DFT results

Co1 H1 K2 O5 V1 in No. 4 / r2SCAN+U / maximum on-site magnetic moment 2.46 μ_B / min(E_non-FM) − EFM -19 meV per magnetic atom
manganese titanium iodide (MnTi2I6) in No. 162 / r2SCAN+U+rVV10 / maximum on-site magnetic moment 4.62 μ_B / magnetisation μ0M 0.00 T / min(E_non-FM) − EFM -6 meV per magnetic atom
nickel scandium iodide (NiSc7I12) in No. 148 / r2SCAN+rVV10 (remark: the magnetic order is undecided) / maximum on-site magnetic moment 0.51 μ_B / magnetisation μ0M 0.00 T / min(E_non-FM) − EFM 0.0 meV per magnetic atom
Sc-Mn-Ir compound Sc2MnIr in No. 225 / r2SCAN / maximum on-site magnetic moment 4.07 μ_B / magnetisation μ0M 0.65 T / abs(P(EF)) 9 % / min(E_non-FM) − EFM 31.1 meV per magnetic atom
U5Si2B4 in Immm / r2SCAN / maximum on-site magnetic moment 1.35 μ_B / magnetisation μ0M 0.54 T / abs(P(EF)) 18 % / min(E_non-FM) − EFM 5.8 meV per magnetic atom
Sr2MnCrO6 in P4/mmm / r2SCAN+U / maximum on-site magnetic moment 2.50 μ_B / magnetisation μ0M 0.00 T / min(E_non-FM) − EFM -56 meV per magnetic atom
Co1 Cu1 La1 O5 Sr1 in No. 25 / HSE06 / maximum on-site magnetic moment 2.91 μ_B / magnetisation μ0M 0.00 T
nickel chromium oxide (Ni3Cr2O8) in No. 166 / r2SCAN+U (remark: the magnetic order is undecided) / maximum on-site magnetic moment 1.67 μ_B / magnetisation μ0M 0.34 T / abs(P(EF)) 100 % / min(E_non-FM) − EFM -1.5 meV per magnetic atom
bismuth manganese oxide (BiMnO3) in No. 161 / r2SCAN / maximum on-site magnetic moment 3.42 μ_B / magnetisation μ0M 0.76 T / abs(P(EF)) 100 %; vs experiment: BiMnO3 (monoclinic distorted perovskite, C2/c): saturation moment per atom 0.72 μB (ceramic, 5 K, magnetometry); BiMnO3 (monoclinic perovskite, C2): ordered moment 3.2 μB (for Mn, 20 K, neutron powder diffraction)
monoclinic Na2CoSiO4 / r2SCAN+U (remark: the magnetic order is undecided) / maximum on-site magnetic moment 2.50 μ_B / magnetisation μ0M 0.00 T / min(E_non-FM) − EFM 0.0 meV per magnetic atom; vs experiment: Na2CoSiO4 (phase not stated): ordered moment 2.7 μB (for Co, 1.2 K)
cadmium titanium sulfide (CdTi2S4) in No. 227 / r2SCAN / maximum on-site magnetic moment 0.79 μ_B / magnetisation μ0M 0.16 T / abs(P(EF)) 100 % / min(E_non-FM) − EFM 21 meV per magnetic atom
cerium copper silicide (CeCuSi) in No. 194 / PBE / maximum on-site magnetic moment 0.68 μ_B / magnetisation μ0M 0.19 T / abs(P(EF)) 79 % / min(E_non-FM) − EFM 20 meV per magnetic atom; vs experiment: ordered moment 1.25 μB (polycrystal, for Ce, 2.5 K, neutron powder diffraction), net moment 0.4 μB/atom (roughly, extrapolated to zero field, at 4.2 K, by high-field magnetisation, on a powder)
gadolinium lead germanide (GdPb8Ge) in No. 63 / r2SCAN / maximum on-site magnetic moment 7.14 μ_B / magnetisation μ0M 0.00 T / abs(P(EF)) 0.0 % / min(E_non-FM) − EFM -6 meV per magnetic atom
vanadium manganese beryllium boride (V2Mn4BeB2) in No. 140 / r2SCAN / maximum on-site magnetic moment 2.42 μ_B / magnetisation μ0M 0.00 T / abs(P(EF)) 0.0 %
Be2CrF6 in P-1 / r2SCAN / maximum on-site magnetic moment 2.81 μ_B / magnetisation μ0M 0.00 T / min(E_non-FM) − EFM -277 meV per magnetic atom
Mn4 O3 S1 in No. 23 / PBE / maximum on-site magnetic moment 3.56 μ_B / magnetisation μ0M 0.00 T / min(E_non-FM) − EFM -426 meV per magnetic atom
cadmium manganese telluride (Cd3MnTe4) in No. 25 / r2SCAN+rVV10 / maximum on-site magnetic moment 4.36 μ_B / magnetisation μ0M 0.00 T / min(E_non-FM) − EFM -29 meV per magnetic atom
cesium iron oxide (CsFe2O4) in No. 190 / r2SCAN+U / maximum on-site magnetic moment 3.41 μ_B / magnetisation μ0M 0.00 T / min(E_non-FM) − EFM -172 meV per magnetic atom
Sc2Co2Ga in Immm / r2SCAN / maximum on-site magnetic moment 0.87 μ_B / magnetisation μ0M 0.00 T / abs(P(EF)) 0.0 % / min(E_non-FM) − EFM -4 meV per magnetic atom
thallium magnesium iron chloride (Tl4Mg2FeCl11) in No. 38 / r2SCAN+U+rVV10 / maximum on-site magnetic moment 3.89 μ_B / magnetisation μ0M 0.00 T / min(E_non-FM) − EFM -182.3 meV per magnetic atom
thallium nickel fluoride (TlNiF4) in No. 88 / r2SCAN+U / maximum on-site magnetic moment 2.08 μ_B / magnetisation μ0M 0.00 T / min(E_non-FM) − EFM -5 meV per magnetic atom
Ba1 Co1 Mn1 O1 S2 in No. 11 / r2SCAN / maximum on-site magnetic moment 3.61 μ_B / magnetisation μ0M 0.00 T / min(E_non-FM) − EFM -197 meV per magnetic atom
Cr2 O12 S3 in No. 148 / r2SCAN / maximum on-site magnetic moment 2.41 μ_B / magnetisation μ0M 0.00 T / min(E_non-FM) − EFM -3 meV per magnetic atom
Cl6 Cr1 F1 Li4 in No. 216 / r2SCAN+U / maximum on-site magnetic moment 2.75 μ_B / magnetisation μ0M 0.00 T / min(E_non-FM) − EFM -1 meV per magnetic atom
lithium magnesium vanadium oxide (Li2MgV3O8) in No. 212 / r2SCAN (remark: the magnetic order is undecided) / maximum on-site magnetic moment 0.78 μ_B / magnetisation μ0M 0.25 T
AgNiO2 in C2/m / r2SCAN+U / maximum on-site magnetic moment 1.52 μ_B / magnetisation μ0M 0.25 T / abs(P(EF)) 100 % / min(E_non-FM) − EFM 33 meV per magnetic atom; vs experiment: AgNiO2 (2H hexagonal, charge-ordered sqrt3 x sqrt3 cell, P6322): ordered moment 1.522 μB (for Ni, 4 K, neutron powder diffraction)
perovskite KNiF3 in Pm-3m / r2SCAN+rVV10 / maximum on-site magnetic moment 1.68 μ_B / magnetisation μ0M 0.00 T / min(E_non-FM) − EFM -120 meV per magnetic atom; vs experiment: ordered moment 2.2 μB (perovskite, for Ni)
Au1 Mn1 O8 S2 in No. 2 / r2SCAN+U / maximum on-site magnetic moment 4.21 μ_B / magnetisation μ0M 0.29 T / min(E_non-FM) − EFM 6 meV per magnetic atom
Pd3Pt in I4/mmm / r2SCAN / maximum on-site magnetic moment 0.56 μ_B / magnetisation μ0M 0.35 T / abs(P(EF)) 56 % / min(E_non-FM) − EFM 11 meV per magnetic atom
TiCoSn in F-43m / PBE / maximum on-site magnetic moment 0.34 μ_B / magnetisation μ0M 0.18 T / abs(P(EF)) 45 % / min(E_non-FM) − EFM 5 meV per magnetic atom; vs experiment: saturation moment per atom 0.119 μB (C1_b half-Heusler)
vanadium technetium bromide (VTcBr6) in No. 162 / r2SCAN+U+rVV10 / maximum on-site magnetic moment 2.30 μ_B / magnetisation μ0M 0.00 T / min(E_non-FM) − EFM -126 meV per magnetic atom
lithium manganese fluoride (Li2Mn5F12) in No. 12 / PBE / maximum on-site magnetic moment 4.21 μ_B / magnetisation μ0M 0.70 T / min(E_non-FM) − EFM -28 meV per magnetic atom